## LiCu2Ge (space group Fm-3m)
LDA results
cell volume per atom: 12 Å3/atom
measured: volume = 12.78 Å³/atom (diffraction)

## CsCl-type LiPb
PBE results
cell volume per atom: 23 Å3/atom
measured: volume = 21.84 Å³/atom (diffraction)

## CdZnTe2 (space group P3m1)
LDA results
cell volume per atom: 30 Å3/atom

## GaInP2 (space group P3m1)
LDA results
cell volume per atom: 22 Å3/atom